DFT results

At the HSE06@PBE level, the (110) surface of tetragonal BaO2 in I4/mmm (13.3 Å film) (remark: doubtful: the cell, or its vacuum, may be too small for this result) shows a conduction band minimum below the vacuum level of 0.70 eV.
At the DFT-PBE level, beta-WP2 (remark: doubtful: it includes the strain energy of another functional's geometry) shows a heat of formation of -0.39 eV atom⁻¹.
According to PBE+D3, BiSb3Se3Te3 in No. 6 (remark: doubtful: the gap is so narrow that the bands may be inverted) has a direction-averaged hole mass m_h (harmonic mean) of 0.183 m_e.
At the SevenNet-l3i5 (machine-learned potential) level, Bi3Mg2SbO12 in No. 35 shows a S-wave velocity of the polycrystalline material of 2.882 km/s and a Debye temperature from elastic wave velocities of 407.6 K.
At the DFT-PBEsol level, the (11-20) surface of Zn2STe in P3m1 (8.1 Å film) shows a conduction band minimum below the vacuum level of 3.52 eV.
At the PW91 level, GeSe2 in Fdd2 (remark: doubtful: it includes the strain energy of another functional's geometry) shows a heat of formation of -0.26 eV atom⁻¹. In the lab, GeSe2 (phase not stated) shows a formation enthalpy of -93.2 kJ/mol (single crystal, 298.15 K, mean of two discrepant calorimetric methods, uncertainty 12 kJ/mol, fluorine combustion).
According to DFT-PBE, Al3CoPtIr in No. 99 has a mean density of states in a window of roughly ±0.2 eV centred on E_F of 0.374 states/eV per atom.
At the DFT-PBE level, V_Au (q = 0) in AuCoSi4 in No. 12 (under -0.8% of biaxial strain in the (10-10) plane (on the ordered crystal's own axes), 24-atom cell, from the pure elements) shows a defect formation energy of 0.58 eV.
According to DFT-PBEsol, a (001) film of ScN (about 14 Å thick, with In for the outermost Sc) has an ionization energy of 4.15 eV.
At the DFT-PBE level, the (10-10) RbC8 surface in No. 191 (17.2 Å film) shows a work function of 2.82 eV.
According to PBE+D4, Zn_i (q = 0) in wurtzite ZnSe in No. 186 (36-atom cell, Se-rich) (remark: doubtful: it includes the strain energy of another functional's geometry) has a defect formation energy of 3.51 eV.
At the DFT (r2SCAN) level, a (100) film of HfO2 (about 12 Å thick) shows a theoretical direct band gap of 4.671 eV.
At the DFT-PBEsol level, NaK2Cl3 in No. 164 shows a theoretical largest gap near E_F of 5.031 eV and a theoretical occupied-unoccupied gap of 5.031 eV.
According to DFT-PBEsol, a (110) film of ZrRu (about 11 Å thick, with Pt for the outermost Ru) has a mean density of states in a window of roughly ±0.2 eV centred on E_F of 0.448 states/eV per atom.
According to PBE+D3(BJ), a sheet of WSSe in No. 160 (1 layer) has a direction-averaged hole mass m_h (harmonic mean) of 0.470 m_e.
According to WC, the (11-20) YTlS2 surface in No. 166 (7.9 Å film) (remark: doubtful: it includes the strain energy of another functional's geometry) has a specific surface energy of 0.67 J/m^2.
According to DFT-PBEsol, the (100) surface of NbAs2 in C2/m (16.3 Å film) has a specific surface energy of 1.67 J/m^2.
At the HSE06@PBE level, Nb2O5 in Pbam shows a theoretical energy band gap of 4.40 eV. Experimentally, Nb2O5 (phase not stated) has a band gap of 3.4 eV (n-type).
At the rev-vdW-DF2 level, W4Te3SSe4 in No. 6 shows a volume per atom of 22.2 Å³/atom.
At the DFT (LDA) level, ordered Al0.75Ga0.25As in No. 215 shows a heat of formation of -0.45 eV atom⁻¹.
At the optB88-vdW level, a neutral Se interstitial in PdSe2 in Pa-3 (24-atom cell, Pd-rich) (remark: doubtful: it includes the strain energy of another functional's geometry) shows a defect formation energy of 4.73 eV.
According to DFT-PBE, CoPd3 in Pm-3m has a total magnetic moment per atom of 0.81 Bohr magnetons per atom. Experiment gives CoPd3 (alloy, Fm-3m) a saturation moment per atom of 0.85 μB (magnetic induction).
At the DFT-PBEsol level, the (110) ordered Sn0.5Ge0.5 surface in No. 216 (8.6 Å film, hydrogen-capped) shows a film thickness t between the outermost non-hydrogen atom centers of 6.401 angstrom and a minimum interatomic distance excluding H atoms of 2.621 angstrom.
At the DFT (LDA) level, the (010) Ti4CN3 surface in No. 12 (6.0 Å film) shows a work function of 3.82 eV.
At the PBE+D3(BJ) level, CdGeI6 in No. 149 shows an a of 7.060 angstrom, a lattice constant c of 6.816 angstrom, a crystallographic density D_x of 5.342 g cm⁻³, a mean NN distance of 2.815 angstrom and a mean spacing of neighbouring layers of 6.816 angstrom.
At the DFT (LDA) level, BN in P-6m2 shows a volume per atom of 8.6 Å³/atom. Measurements on BN (F-43m) find a volume of 5.91 Å³/atom (diffraction).
According to HSE06@PBE, PtZrS2Se2 in No. 6 has a theoretical direct band gap of 1.361 eV.
At the DFT-PBEsol level, C substituting for N (next to 3 Al and 1 Sc) in ScAlN2 in P3m1 (1 in 18) shows a total magnetization of the cell of 1 μ_B and a maximum atom-resolved spin moment of 0.321 μ_B.
At the DFT-PBE level, the (010) SnPd surface in No. 62 (3.9 Å film) shows a work function of 4.39 eV.
According to HSE06@PBE, PbHfSi3O9 in P-6c2 has a theoretical energy band gap of 5.05 eV.
According to revPBE, the (001) surface of Ta in Pm-3n (5.9 Å film) (remark: doubtful: it includes the strain energy of another functional's geometry) has a specific surface energy of 2.62 J/m^2. In experiments on Ta (Im-3m), the mean surface energy is 2.5 J/m² (solid-vapor, at the melting point).
At the LAK level, P substituting for Si in 3C-SiC in F-43m (1 in 16) (remark: doubtful: it includes the strain energy of another functional's geometry) shows a substitution energy E_sub of 1.93 eV.